Simulation summary

SiO$_{2}$ (silica) [P1, triclinic], neutral interstitial H, 24-atom supercell; SCAN; net spin magnetization integrated over the cell: 1 μ_B; max. atomic spin moment m$_{s}$: 0.379 μ_B
TaWGe$_{2}$Si$_{2}$(100) slab [C2/m, monoclinic], 12.3 Å thin film; PBEsol; work function: 4.3 eV
NbW$_{3}$Se$_{8}$ [P$\bar{6}$m2, hexagonal], neutral vacancy on the W sublattice (site 2 of 2), 36-site supercell, all Δμ = 0 relative to the elemental phases; optB88-vdW (remark: doubtful: it includes the strain energy of another functional's geometry); ΔE$_{f}$: 4.5 eV
VW2Ge6 [C2/m]; MACE-MPA-0 (machine-learned potential); heat of formation: 0.0 eV atom⁻¹
diamond-cubic germanium(111) slab, slab thickness 9.8 Å, H-passivated; WC; valence band maximum below the vacuum level: 4.4 eV
In3Sb3Se2STe6, sheet; PBE (remark: doubtful: it includes the strain energy of another functional's geometry); mixing enthalpy ΔH$_{mix}$ with respect to InSbSeTe$_{2}$ and InSbSTe$_{2}$ in the same 2D structure: -0.561 meV atom⁻¹
CuZr$_{2}$ [I4/mmm, tetragonal]; SevenNet-0 (machine-learned potential); V/N: 19 Å3/atom; vs observed: volume 19.33 Å³/atom (diffraction)
NbV [Pm$\bar{3}$m, cubic]; LDA; average DOS within approximately ±0.4 eV of the Fermi level: 1.540 states/eV per atom
corundum-type indium oxide(0001) slab [R$\bar{3}$c, rhombohedral], 9.6 Å thin film; HSE06@PBE; theoretical E$_{g}$^dir: 2.989 eV; vs observed: bulk In2O3 (bixbyite, Ia-3): band gap 2.9 eV
ordered MoSe$_{1.75}$S$_{0.25}$ [R3m, rhombohedral], isolated sheet, 2-layer; r²SCAN+D3(BJ); cleavage energy E$_{cl}$: 0.4 J m⁻²
berndtite (tin disulfide) [P$\bar{3}$m1, trigonal], isolated sheet, 1L; HSE06@PBE; EA: 4.9 eV; vs observed: SnS2 (P-3m1): electron affinity 4.24 eV
WSSe [R3m]; PBEsol (remark: doubtful: it includes the strain energy of another functional's geometry); heat of formation: -0.7 eV atom⁻¹
rock-salt sodium fluoride [Fm$\bar{3}$m, cubic]; r2SCAN; total (electronic + ionic) dielectric constant: 5; vs observed: static permittivity 5.1 (NaCl structure, single crystal, 298 K)
C (carbon), substitutional Si impurity in a sheet, +3.2% in-plane biaxial strain, 1 in 32 substituted; LDA; substitutional energy: 2.3 eV
Hf3Ge2 [P4/mbm], neutral Hf vacancy (4-fold site), 30-atom cell; r2SCAN; average DOS within approximately ±0.4 eV of the Fermi level: 0.541 states/eV per atom
ordered Si$_{0.5}$Ge$_{0.5}$O$_{2}$ [Cmmm, orthorhombic], neutral vacancy on the Ge sublattice, 24-site supercell, all Δμ = 0 relative to the elemental phases; PBE; ΔE$_{f}$: 10.3 eV
TiWO$_{5}$ [Pmn2$_{1}$, orthorhombic]; PBE; V/N: 14 Å3/atom
AuAlTe2 [P3m1], (11-20) surface, 8.8 Å film; PBEsol; mean NN distance: 2.625 Å; z$_{max}$ − z$_{min}$ of the slab's atomic positions: 8.080 Å; shortest interatomic distance: 2.572 Å
Al3GaN4 [P-43m]; GW (G0W0@PBE); theoretical energy gap: 4.8 eV; vs observed: Al0.75Ga0.25N (alloy, wurtzite, P63mc): band gap 5.25 eV (film, 300 K, deep-UV photoluminescence)
Ni$_{2}$AgSn(110) slab [Fm$\bar{3}$m, cubic], 6.5 Å thin film; BLYP; work function: 4.1 eV
spinel CdCr2O4 [Fd-3m], In substituting for Cd, 1 in 4; r2SCAN; lattice parameter a: 8.654 Å; average of the 4 shortest interatomic distances from the doping site: 2.115 Å; ΔV$_{atom}$/V$_{atom}$: 0.588 %
ordered TiNb$_{0.5}$Ta$_{0.5}$Si$_{2}$ [Pmmm, orthorhombic], neutral Si on the Nb site, 32-site supercell, all Δμ = 0 relative to the elemental phases; PET-OMat-S (machine-learned potential); ΔE$_{f}$: 1.1 eV
TiGeO$_{4}$(001) slab [I4$_{1}$/a, tetragonal], 7.7 Å thin film; LDA (remark: doubtful: it includes the strain energy of another functional's geometry); surface energy σ: 1.0 J m⁻²
Ru$_{2}$GaBi [P2$_{1}$, monoclinic]; PET-OMat-S (machine-learned potential); V/N: 17 Å3/atom
InAlSb2 [P3m1], (11-20) surface, 11.2 Å film; LDA; EA: 4.1 eV
HfSiO$_{4}$ (hafnium silicate) [Cmmm, orthorhombic]; PBEsol; lattice parameter a: 6.330 Å; lattice parameter c: 2.945 Å; mass per unit volume: 7.414 g/cc; mean NN distance: 1.848 Å; mean interatomic distance between hafnium and its 6 nearest neighbouring atoms: 2.049 Å; vs observed: HfSiO4 (hafnon, zircon type, I41/amd): density 7 g/cm³
Sc$_{2}$CSe [R3m, rhombohedral]; PBE0; theoretical energy gap: 2.2 eV
YCl (yttrium monochloride) [R$\bar{3}$m, rhombohedral], isolated sheet, 2-layer; r²SCAN+D3(BJ); cleavage energy E$_{cl}$: 0.2 J m⁻²
LiCa$_{2}$Tl [Fm$\bar{3}$m, cubic], Zn-for-Tl substitution, 1 of 8 replaced; PBEsol; lattice parameter a: 7.595 Å; average of the 8 shortest interatomic distances from the doping site: 3.253 Å; ΔV$_{atom}$/V$_{atom}$: -0.646 %
SiAl$_{2}$(10$\bar{1}$0) slab [P$\bar{3}$m1, trigonal], 7.4 Å thin film; PBE+D3; average DOS within approximately ±0.2 eV of the Fermi level: 0.372 states/eV per atom
ordered CdSe$_{0.5}$S$_{0.25}$Te$_{0.25}$ [Pmm2, orthorhombic]; r2SCAN; CBM effective mass: 0.10 m_e
orthorhombic PtSi [Pnma]; PBEsol; heat of formation: -0.7 eV atom⁻¹; vs observed: formation enthalpy -120 kJ/mol, or -0.62 eV/atom (298.15 K)